Simulation summary

According to GFN1-xTB (tight binding), WMoS₄ (tungsten molybdenum sulfide) (P-6m2, no. 187) (+1.5% equibiaxial strain in (0001)) (remark: doubtful: it relaxed to a cell whose proportions differ from the given one's by over 8%) has a lowest optical phonon at the zone centre (negative if imaginary) of 22.26 cm⁻¹.
At the DFT (PBE) level, gold(I) chloride (I4₁/amd, no. 141) shows a volume of 28 Å³/atom.
At the PET-MAD-S 1.6 (machine-learned potential) level, NiCuSeTe (R3m, no. 160) (at a pressure of 4 GPa) shows a volume of 17 Å³/atom.
At the SevenNet-0 (machine-learned potential) level, Mg₂ZnO₃ (magnesium zinc oxide) (I4/mmm, no. 139) (-0.8% strain applied along the [100] axis) (remark: without LO-TO splitting) shows a top optical phonon of 548 cm-1.
At the AM05 level, NaBeAs (sodium beryllium arsenide) (F-43m, no. 216) (remark: doubtful; without LO-TO splitting) shows a top optical phonon of 510 cm-1.
At the PET-OMAD-S (machine-learned potential) level, Ga7AlP3As5 (Pm) shows an energy of formation of -0.4 eV/atom.
At the DFT (PBEsol) level, IrCo intermetallic (R-3m, no. 166) (-1.6% equibiaxial strain in (0001)) shows a volume of 12 Å³/atom.
According to DFT (LDA), ZrSe2 (Pa-3) (remark: doubtful: it includes the strain energy of another functional's geometry) has an energy relative to the P42/nmc structure of 43.55 meV/atom.
At the GW (G0W0@PBE) level, titanium dioxide (P4₂/nmc, no. 137) shows a calculated band gap of 3.8 eV. As measured, TiO2 (phase not stated) has a band gap of 3.2 eV (pure).
At the DFT (PBE) level, LaPd₅ intermetallic (P6/mmm, no. 191) (+3% equibiaxial strain in (0001)) shows a density of states within about 0.2 eV of the Fermi level of 0.864 states/eV per atom, an energy relative to the unstrained cell of 19.22 meV/atom and a mean in-plane stress, positive in tension of 5.113 GPa.
According to DFT (r2SCAN), silver sulfide (Cmcm, no. 63) (-0.5% equibiaxial strain in (001)) has a volume of 20 Å³/atom. Measurements on unstrained Ag2S (P21/c) find a volume of 18.93 Å³/atom (diffraction).
According to DFT (PBEsol), BeGeCTe (I2₁2₁2₁, no. 24) (-1.6% strain applied along the [100] axis) (remark: doubtful) has a density of states within about 0.2 eV of the Fermi level of 0.165 states/eV per atom.
At the PBE+D3(BJ) level, Ga₄In₄P₅As₃ (Cm, no. 8) (uniaxially strained by +1.6% along [010], zero transverse strain) shows a hole mass (harmonic mean over directions) of 0.090 m_e, an energy relative to the unstrained cell of 2.299 meV/atom and a uniaxial stress, positive in tension of 1.877 GPa.
At the PBE+D3(BJ) level, SnSb₂O₆ (R3, no. 146) shows a lowest optical phonon at the zone centre (negative if imaginary) of 99.44 cm⁻¹.
According to DFT (PBEsol), BST50 (I4mm, no. 107) has a lowest optical phonon at the zone centre (negative if imaginary) of -67.83 cm⁻¹, a mean electronic relative permittivity of 6.293 and a long-wavelength refractive index (mean over directions) of 2.509. In experiments on Ba0.5Sr0.5TiO3 (alloy, Pm-3m), the electronic permittivity is 5.37 (298 K, square of refractive index, film deposited at 0% OMR, refractive index squared) and the refractive index is 2.45 (film, at 470 nm, 298 K).
At the DFT (PBE) level, WMoCuAl₅ intermetallic (P4/mmm, no. 123) (+1.5% equibiaxial strain in (110)) (remark: doubtful) shows a density of states within about 0.2 eV of the Fermi level of 0.135 states/eV per atom.